DFT results

At the r2SCAN+rVV10 level, HfMo2Se5Te in Cm shows a calculated density of 7.061 g/cm³, a ⟨dNN⟩ of 2.579 Å, a lattice constant a of 14.76 Å, a lattice parameter b of 3.455 Å, a c-axis lattice parameter of 8.787 Å and a β (conventional cell) of 110.4 deg. At the PET-MAD-S 1.6 (machine-learned potential) level, In3PAsSb in P3m1 shows a K0 of 53 GPa. At the HSE06 level, AgPbAlTe3 in Cm (keeping the AgCdAlTe3 lattice) shows a calculated E_gap of 1.10 eV. According to r2SCAN, delafossite copper indium oxide (+1% strain along [0001], no Poisson relaxation) has a ⟨dNN⟩ of 1.935 Å, a shortest In–neighbor distance in the first coordination shell of 2.194 Å and a longest center-to-vertex distance in the In coordination polyhedron of 2.194 Å. According to r2SCAN, Zn3Cu in P63/mmc has a calculated E_gap of 0.00 eV. At the PBEsol level, calcium indium oxide (CaIn2O4) in Fd-3m (biaxially strained by -3.6% in the (001) plane, cell otherwise fixed) shows an E_strain of 34.20 meV per atom and a mean in-plane stress σ∥ (positive = tensile) of -11.48 GPa. At the r2SCAN level, RbAcSeTe in R3m shows a directional harmonic mean hole mass ⟨1/mh*⟩⁻¹ of 0.618 m_e. According to r2SCAN, RbBe2F5 in C2 (under +6.75% shear between [001] and [010]) has an E_strain of 3.531 meV per atom and a tangential stress of 1.202 GPa. At the r2SCAN level, SrZn2Al2 in P4/mmm shows an E_form of -0.30 eV per atom. According to optB88-vdW, ordered VS1.25Te0.75 in P3m1 (remark: doubtful: it includes the strain energy of another functional's geometry) has an E_form of -0.73 eV per atom. At the PBEsol level, ordered PbSnSe0.5Te1.5 in R3m shows a K0 of 48 GPa. According to PET-OMAD-S (machine-learned potential), K3NaC4N4 in Fmm2 has a G_Hill of 5.28 GPa, an aggregate Young's modulus Y (VRH) of 14.46 GPa, a frequency of the highest optical mode at Γ in the computed cell of 2113 cm^-1, a Poisson's ratio (Hill) of 0.371, a longitudinal sound speed in the polycrystalline material of 3.946 km s⁻¹ and an aggregate shear-wave velocity VS of 1.787 km s⁻¹. At the rev-vdW-DF2 level, Sr3InO in Pm-3m ((001)-plane biaxial strain: +2%) shows an atomic volume of 28.4 Å³/atom. According to r2SCAN, BaIn2P2 in P63/mmc has a directional harmonic mean hole mass ⟨1/mh*⟩⁻¹ of 0.126 m_e. At the PBEsol level, ordered HgSe0.5S0.5 in C2/m (keeping the Pb2SeS lattice) (remark: without LO-TO splitting) shows an ω_max(Γ) of 328 cm^-1. According to HSE06, chalcopyrite silver indium ditelluride ((100)-plane biaxial strain: -0.8%) has a lowest ω_opt(Γ) (< 0 if imaginary) of 31.39 cm^-1. At the MACE-MPA-0+D3(BJ) (machine-learned potential) level, SrNbSbO6 in Cm shows a K0 of 87 GPa. According to PBEsol, Sc5CuS8 in F-43m has an elastic stiffness c44 of 31.05 GPa, a Poisson's ratio (Hill) of 0.365, a longitudinal sound speed in the polycrystalline material of 6.024 km s⁻¹, an aggregate shear-wave velocity VS of 2.776 km s⁻¹ and a Debye temperature ΘD from the average sound velocity of 340.4 K. According to HSE06, Sr2NiO2F2 in I4/mmm has a magnetic moment of 0.00 μB per atom. At the LDA level, TaWN2 in P-6 shows an atomic volume of 10.9 Å³/atom. At the HSE06 level, Ni5SiAs in P4/mmm (-0.5% strain applied along the [001] axis) shows an atomic volume of 11.5 Å³/atom. According to PET-OMat-S (machine-learned potential), rubidium hexabromostannate(IV) (Rb2SnBr6) in I4/m has an atomic volume of 37.5 Å³/atom. According to r2SCAN+SOC, Lu3HfPd4 in Cm (remark: doubtful: it includes the strain energy of another functional's geometry) has an excess enthalpy over a mechanical mixture of Cmcm LuPd and Cmcm HfPd of 11.49 meV per atom. At the GFN1-xTB (tight binding) level, B2PAs in P-4m2 (-3.6% strain applied along the [100] axis) shows an E_strain of 17.70 meV per atom and a σ (uniaxial, tension positive) of -12.97 GPa. At the DD-RSH-CAM level, CaRhO6I in P312 (keeping the BaRhO6I lattice) shows a calculated E_gap of 4.31 eV. At the PBEsol level, La2AgC in R-3m shows an electronic density of states near the Fermi level (within about 0.2 eV) of 0.629 states/eV per atom, an average Fermi velocity of 3.485 10⁵ m/s, a G_Hill of 21.58 GPa, an aggregate Young's modulus Y (VRH) of 57.36 GPa, an elastic stiffness c11 of 83.90 GPa and an elastic stiffness c12 of 35.15 GPa. According to r2SCAN, Bi5SbWO12 in P1 has a longest center-to-vertex distance in the Bi coordination polyhedron of 2.958 Å. At the vdW-DF2 level, ordered Mg0.25Cd0.25Zn0.5S in I-42m shows an electron effective mass of 0.17 m_e. At the PBEsol level, Al2In2PAsSb2 in Fmm2 (+2% uniaxial strain along [100], other dimensions held) shows an E_strain of 3.400 meV per atom and a σ (uniaxial, tension positive) of 1.937 GPa. At the HSE06 level, Mn2CoGa in F-43m (remark: doubtful: the run may have ended in a false, metastable or unconverged electronic or spin state) shows a magnetic moment of 2.54 μB per atom. Experimentally, it has a saturation moment per atom of 0.5125 μB (polycrystal, 5 K, SQUID VSM magnetisation). At the HISS level, Ti3Pd5 in P4/mmm ((001)-plane biaxial strain: +3%) shows an electronic density of states near the Fermi level (within about 0.2 eV) of 0.376 states/eV per atom, an E_strain of 22.05 meV per atom and a mean in-plane stress σ∥ (positive = tensile) of 7.652 GPa. At the HSE06 level, Ti3Zn2In in Cmmm shows a lowest ω_opt(Γ) (< 0 if imaginary) of 139.1 cm^-1.